| Crystal | Symmetry | Case | lab value | Method | Result |
|---|---|---|---|---|---|
| PbCdSn2Se4 | C2/m | - | - | PET-OMat-S (machine-learned potential) | volume 27 Å3/atom |
| SrMgS2O8 | R-3 | +1.5% biaxial strain in the (0001) plane | - | HISS | calculated lowest direct bandgap 9.365 eV; strain energy E$_{s}$ 2.086 meV per atom; average in-plane stress (tensile positive) 1.858 GPa |
| Ca2LaTaO6 | C2/m | - | - | HSE06 | volume 14 Å3/atom |
| K2HgSnSe4 | I-42m | - | a = 8.068, c = 6.95 Å (diffraction); K2HgSnSe4 (tetragonal): density 5.237 g/cm³ (calculated from X-ray cell) | r2SCAN | cell parameter a 8.120 Å; unit-cell parameter c 7.053 Å; density 5.095 g/cm³; average nearest-neighbor distance ⟨d$_{NN}$⟩ 2.794 Å; shortest Se nearest-neighbour distance 2.555 Å; largest Se–ligand distance in the first coordination shell 2.735 Å |
| YTaN$_{2}$ | R-3m | - | - | PBEsol | electrical resistivity at 300 K 35 μΩ·cm |
| AgNO$_{3}$ | R-3c | - | AgNO3 (Pbca): volume 12.97 Å³/atom (diffraction) | mBEEF | volume 14 Å3/atom |
| Ba$_{3}$Mg$_{3}$Pd$_{3}$ZnCd$_{2}$ | Cm | - | - | r2SCAN | volume 28 Å3/atom |
| Al$_{5}$N$_{2}$PAs$_{2}$ | R3m | at a pressure of 8 GPa | - | HSE06 | calculated electronic band gap 0.0 eV |